Computed values

Co-Fe compound CoFe in Cmmm, #65, (100) facet, slab thickness = 7.1 Å / GGA-PBE / magnetic moment: 2.28 μB/atom
iron platinum arsenide (FePtAs) in P-62m, #189 / WC / magnetic moment: 0.92 μB/atom
Ti4FeCo3 in Im-3m / GGA-PBE / magnetic moment: 0.31 μB/atom
magnesium iron oxide (MgFe2O3) in I4/mmm, #139 / LDA / magnetic moment: 1.33 μB/atom
Fe-Pd-Sn compound FePdSn4 in I422, #97 / GGA-PBEsol / magnetic moment: 0.19 μB/atom
Fe2Co5 in C2/m / r²SCAN / magnetic moment: 2.08 μB/atom
cobalt nickel bromide (CoNiBr4) in C2/m, #12 / PBE+U / magnetic moment: 0.83 μB/atom
FeCl3, sheet / HSE03 (remark: not the ground state) / magnetic moment: 1.25 μB/atom
lanthanum manganese silicide (LaMn2Si2) in I4/mmm, #139, (101) facet, slab thickness = 3.7 Å / GGA-PBEsol / magnetic moment: 1.19 μB/atom
Co-Ni compound Co2Ni3 in Immm, #71 / GGA-PBEsol / magnetic moment: 1.02 μB/atom
Co2Cu in I4/mmm, (100) surface, 3.8 Å film / GGA-PBE / magnetic moment: 1.25 μB/atom
monoclinic Cr5Te8 / HSE / magnetic moment: 1.13 μB/atom [measured: CrTe1.6 (alloy, C2/m): saturation moment per atom 0.9231 μB (saturation magnetization)]
Pt-Ni-Cu compound PtNiCu2 in Cm, #8, (010) facet, slab thickness = 5.3 Å / GGA-PBEsol / magnetic moment: 0.17 μB/atom
chromium silicide (Cr3Si) in Fm-3m, #225, (110) facet, slab thickness = 4.0 Å / r²SCAN (remark: doubtful) / magnetic moment: 0.65 μB/atom
KRb3Ni2O4 in Amm2 / PBE+U / magnetic moment: 0.40 μB/atom
hcp Co(0001) surface, slab thickness = 10.1 Å / GGA-PBEsol / magnetic moment: 1.68 μB/atom